{"compound": "TiRu", "space_group": "Pnma", "measured": "TiRu (Pm-3m): formation enthalpy -154 kJ/mol (calorimetry)", "method": "SOGGA11", "formation energy [eV atom⁻¹]": -0.4}
{"compound": "Sn2TiSe6", "space_group": "#12", "system": "-2% biaxial strain in the (001) plane", "method": "r2SCAN+rVV10", "largest Sn–ligand distance in the first coordination shell [Å]": 2.761}